Compound	Symmetry	Case	Functional	Atomic volume [Å^3/atom]	experimental value
ordered Ga0.6Al0.4As0.2Sb0.8	Cm, monoclinic	-	MACE-MPA-0+D3(BJ) (machine-learned potential)	27.5	-
PbSnSSe	P4/mmm, tetragonal	[110] axis strained uniaxially by +1%	PBE	27.7	-
YNi2B2C	I4/mmm	-	PET-OMat-S (machine-learned potential)	10.9	-
Zr5C2N3	R-3m, rhombohedral	(0001)-plane biaxial strain: -1.2%	SevenNet-l3i5 (machine-learned potential)	12.5	-
Ta2Nb3N5	R-3m	at 5 GPa	r2SCAN	10.6	-
InAuO	Cmme, orthorhombic	at 6 GPa	PBEsol	17.5	-
TaNbP2	Cm	-	PBEsol	15.5	-
SiS2	P42/nmc, tetragonal	-	LDA	19.8	SiS2 (I-42d): volume 21.34 Å³/atom (diffraction)
SnSiO4	P321	-	PBEsol	19.7	-
zinc-blende BP	-	-	r2SCAN	11.7	volume 11.68 Å³/atom (diffraction)
ordered Pt3In0.5Al0.5	P4/mmm, tetragonal	at 1.5 GPa	PBEsol	15.1	-
rutile HfO2	-	-	LDA	12.1	HfO2 (P21/c): volume 11.53 Å³/atom (diffraction)
Si2CGe	Cm	+1% biaxial strain in the (010) plane	PBEsol	15.2	-
ordered Cd0.5Zn0.5S	P3m1, trigonal	[0001] axis strained uniaxially by -3.6%	Stillinger-Weber (force field)	21.8	-
B2 RuSc	Pm-3m, cubic	-	SevenNet-l3i5 (machine-learned potential)	16.6	volume 16.43 Å³/atom (diffraction)
hexagonal CdTe	-	at 1 GPa	PET-OMat-S+D3(BJ) (machine-learned potential)	33.9	CdTe (F-43m) at ambient pressure: volume 34.01 Å³/atom (diffraction)
KMgAs	P4/nmm	-	PW91	27.6	-
PbSn9	C2, monoclinic	-	MACE-MPA-0 (machine-learned potential)	29.0	-
Sn4Ge3C	P-43m, cubic	at 3 GPa	GFN1-xTB (tight binding)	23.1	-
NaBe3FeF9	P-6c2, hexagonal	-	PBE+U	12.6	-
Sn2SSe	Pmm2	-1% biaxial strain in the (001) plane	r2SCAN+SOC	26.0	-
Ag2O3	Fdd2, orthorhombic	[001] axis strained uniaxially by -1%	PBEsol	12.3	unstrained Ag2O3 (Fdd2): volume 12.36 Å³/atom (diffraction)
ordered Zr0.5Ti0.5N	P-6m2, hexagonal	input structure in space group P3m1	PET-OMAD-S (machine-learned potential)	10.5	-
La2BiAl3O9	P-3m1	-	PBE	11.0	-
Y2InGaO6	R3	at 8 GPa	PBEsol	12.1	-
NbW2ReSe8	P3m1, trigonal	-	PBE+D3(BJ)	20.0	-
Ag2In4Sn	I4mm, tetragonal	(100)-plane biaxial strain: +1.6%	PBEsol	23.1	-
ordered In0.25Ga0.25Al0.5P	Cm, monoclinic	(001)-plane biaxial strain: -4.5%	GFN1-xTB (tight binding)	21.6	-
Sn2GeN4	P21/m, monoclinic	-	r2SCAN	15.2	-
BeGeAs2	P3m1, trigonal	-	PBEsol	19.7	-
B1 AlN	-	(111)-plane biaxial strain: +1%	r2SCAN	8.4	unstrained AlN (P63mc): volume 10.43 Å³/atom (diffraction)
MgCo6Ga6	P6/mmm, hexagonal	-	MACE-MPA-0 (machine-learned potential)	13.2	-